Task: estimate the vdW-DF-C09 result for InAs (#123).
Answer: computed electronic band gap 0.0 eV
Experimentally, InAs (F-43m) has a band gap of 0.36 eV (300 K).

Q: What does optB86b-vdW give for CsGeI3 (R3m) (-1% biaxial strain in the (11-20) plane)?
A: The electron effective mass m* is 0.20 m_e.

Task: estimate the PBE result for ordered Hf0.25Zr0.25Ti0.5O2 (#21).
Answer: formation energy -3.3 eV per atom

Task: estimate the LDA result for NbTaCN (#156) ((0001) in-plane biaxial strain of +1%).
Answer: near-Fermi-level density of states (DOS, window half-width ≈ 0.2 eV) 0.430 states/eV per atom and mean magnitude of the group velocity on the Fermi surface 4.520 10⁵ m/s

Q: What does LDA give for CsCl-type RuTi (P = 3 GPa)?
A: The near-Fermi-level density of states (DOS, window half-width ≈ 0.2 eV) is 0.274 states/eV per atom, the mean magnitude of the group velocity on the Fermi surface is 6.968 10⁵ m/s, the Drude plasma energy ħω_p averaged over directions is 5.280 eV and the directionally averaged resistivity–mean free path product is 13.29 10⁻¹⁶ Ω m².

Task: estimate the LDA result for ordered Mg0.25Zn0.75O (#6) ([100], [001] shear strain component = +4.5%).
Answer: harmonic average of the effective mass of holes over crystal directions 0.611 m_e, total energy per atom referenced to zero strain 2.823 meV per atom and stress in shear 1.740 GPa

Q: What does PET-OMAD-S (machine-learned potential) give for B2 LaMg ((001) in-plane biaxial strain of -3%)?
A: The lowest Γ-point phonon frequency excluding acoustic modes (imaginary reported as negative) is 190.0 cm⁻¹.

Q: What does LDA give for Sr2CuO4 (I4/mmm)?
A: The mean atomic volume is 12 Å^3/atom.

Task: estimate the r²SCAN result for Sc2MgGeO6 (#14) (P = 15 GPa).
Answer: static dielectric constant 17

Task: estimate the PBEsol result for ordered Hf0.5Ti0.5NbN2 (#10) (uniaxially strained by +1% along [010]).
Answer: mean atomic volume 10 Å^3/atom

Task: estimate the CHGNet 0.3.0 (machine-learned potential) result for CoVSi (#62) ((100) in-plane biaxial strain of -1%).
Answer: total energy per atom referenced to zero strain 0.533 meV per atom and mean biaxial stress (tension positive) -0.824 GPa

Q: What does revPBE give for MoSSe (#156)?
A: The computed electronic band gap is 0.0 eV.
Experiment gives MoSSe (Janus 1H monolayer, P3m1) an optical gap of 1.75 eV (monolayer, 77 K, photoluminescence).

Q: What does PBE give for BC2P (#17)?
A: The maximum first-shell bond length around carbon is 1.839 Å.

Q: What does PBE give for TaMoN2 (P3m1)?
A: The calculated density is 10.00 g/cm³, the mean NN distance is 1.972 Å, the unit-cell edge length a is 3.107 Å, the unit-cell parameter c is 12.11 Å and the mean Mo-site bond distance (CN = 4) is 2.039 Å.

Task: estimate the GFN1-xTB (tight binding) result for WS2 (#194) (uniaxially strained by +2.4% along [11-20]).
Answer: computed min. direct gap 1.978 eV
As measured, unstrained WS2 (P63/mmc) has a smallest direct gap of 1.98 eV (300 K, A exciton transition energy, exciton binding not added).

Q: What does PBE give for Nb2Ta2CN3 (#123) (P = 4 GPa)?
A: The near-Fermi-level density of states (DOS, window half-width ≈ 0.2 eV) is 0.471 states/eV per atom.

Q: What does GFN1-xTB (tight binding) give for Ga2AlAs3 (P3m1) (+2% uniaxial strain along [11-20])?
A: The total energy per atom referenced to zero strain is 2.005 meV per atom and the axial stress under uniaxial loading (tensile positive) is 1.382 GPa.

Q: What does CHGNet 0.3.0 (machine-learned potential) give for tetrataenite (FeNi)?
A: The lowest Γ-point phonon frequency excluding acoustic modes (imaginary reported as negative) is 129.3 cm⁻¹.

Q: What does HSE06@PBE give for a two-dimensional structure of ordered GaSe0.5S0.5 (in-plane εxx = εyy = +1.5%)?
A: The computed min. direct gap is 2.946 eV.

Q: What does LDA give for MnLaSbO (#129) (remark: not the ground state)?
A: The total magnetic moment per atom is 0.8 Bohr magnetons per atom.

Task: estimate the SevenNet-l3i5 (machine-learned potential) result for β-Si3N4 (P63/m) (+1.2% biaxial strain in the (0001) plane).
Answer: total energy per atom referenced to zero strain 4.902 meV per atom and mean biaxial stress (tension positive) 6.086 GPa

Task: estimate the PBEsol result for InAsO4 (#152) (remark: doubtful).
Answer: harmonic average of the effective mass of holes over crystal directions 5.545 m_e

Task: estimate the GW (G₀W₀@PBE) result for InGaPAs (P3m1).
Answer: computed min. direct gap 0.814 eV

Task: estimate the PBE+D3(BJ) result for GaAgO2 (#122) (remark: doubtful: it includes the strain energy of another functional's geometry).
Answer: formation energy -1.1 eV per atom